Computed values

[vdW-DF-C09] Zn₅STe₄ (R3m, rhombohedral): harmonic average of the effective mass of holes over crystal directions = 0.212 m_e
[PET-OMat-S+D3(BJ) (machine-learned potential)] SrLaGaO₄ (I4mm, tetragonal), (110)-plane biaxial strain: -1.5%: atomic volume = 13.2 A^3/atom
[HSE06@PBE] InGaSSe, 2D sheet, biaxial strain ε_∥ = -1.5% (remark: doubtful): electron affinity = 3.81 eV
[HSE06@PBE] calcite-type ZnCO₃: calculated minimum direct energy gap = 6.875 eV
[PBEsol+D3(BJ)] γ-CuI: calculated minimum direct energy gap = 1.250 eV; vs lab value: band gap 3.06 eV (sphalerite, 298 K)
[PBEsol] ScN (Fm3̄m, cubic): atomic volume = 11.1 A^3/atom; vs lab value: volume 10.94 Å³/atom (diffraction)
[rVV10] MoTaTe₄ (P6̄m2, hexagonal): electronic density of states at the Fermi level N(E_F) = 0.659 states/eV per atom
[HSE06@PBE] RbCdF3 (Pm-3m), -2.25% biaxial strain in the (110) plane: calculated energy band gap = 5.05 eV